Simulation summary

Calculations on neutral interstitial O (O_i) in α-CsCl (32-atom cell) with PBE+D3(BJ) yield a calculated max. energy gap near EF of 3.480 eV and a calculated energy gap between occupied and unoccupied states of 3.480 eV. Experimentally, undoped CsCl (Pm-3m) has a band gap of 8.3 eV.
Calculations on a neutral N vacancy defect (Vac_N) (site 8 of 8) in GeSi5N8 [Pm] (28-atom cell) with optB88-vdW (remark: doubtful) yield a highest spin moment of any atom of 0.099 μB.
Calculations on GeSi5 [P2/m] with GGA-PBEsol yield a calculated max. energy gap near EF of 0.467 eV and a calculated energy gap between occupied and unoccupied states of 0.467 eV.
With GGA-PBE, we obtain for Pb substituting for Ag in chalcopyrite AgInS2 [I-42d] (1 in 8) a substitution energy of 0.60 eV.